Q: What does HSE12s+SOC give for ZrS2Br2 (space group C2/m)?
A: The theoretical bandgap energy is 2.36 eV.

Task: estimate the r²SCAN result for CsRbHfBr4I2 (space group Cm).
Answer: mean high-frequency relative permittivity 3.326 and long-wavelength index of refraction (isotropic average) 1.824

Task: estimate the r²SCAN result for CaScTeSe (space group R3m).
Answer: mass density 4.742 g/cm^3, average nearest-neighbor distance 2.868 Å, a 4.124 Å, c 20.80 Å and average distance from the Sc site to its 6 nearest neighbors 2.876 Å

Q: What does GGA-PBEsol give for Hf2AlC MAX phase?
A: The cell volume per atom is 16.3 A^3/atom.

Task: estimate the HSE06+D3(BJ) result for TiSn2S3Se3 (space group R3).
Answer: cell volume per atom 22.3 A^3/atom

Q: What does GGA-PBEsol give for AgCuAsO4 (space group I-4) (+4.5% shear, axes [100] and [001]) (remark: without LO-TO splitting)?
A: The highest phonon wavenumber at q = 0 (without LO–TO splitting) is 744 1/cm.

Task: estimate the PET-OMAD-S (machine-learned potential) result for RbAu (space group Fm-3m).
Answer: cell volume per atom 40.2 A^3/atom
As measured, RbAu (Pm-3m) has a volume of 34.64 Å³/atom (diffraction).

Q: What does r²SCAN give for PdInNiSn2 (space group P3m1)?
A: The mass density is 8.800 g/cm^3, the average nearest-neighbor distance is 2.722 Å, the a is 4.465 Å, the c is 5.655 Å and the average distance from the In site to its 11 nearest neighbors is 3.021 Å.

Q: What does PET-MAD-S 1.6 (machine-learned potential) give for MgHg7SSe7 (space group P3m1)?
A: The compression modulus is 47 GPa.

Q: What does r²SCAN give for Ta4NbBi (space group Amm2)?
A: The cell volume per atom is 18.9 A^3/atom.

Q: What does PET-OMat-S (machine-learned potential) give for Mn2NiPt9 (space group P-3m1) (+2.4% (0001) biaxial strain)?
A: The cell volume per atom is 15.3 A^3/atom.

Q: What does r²SCAN+D4 give for La2LiCuSi2 (space group P-6m2)?
A: The average DOS within approximately ±0.2 eV of the Fermi level is 0.147 states/eV per atom.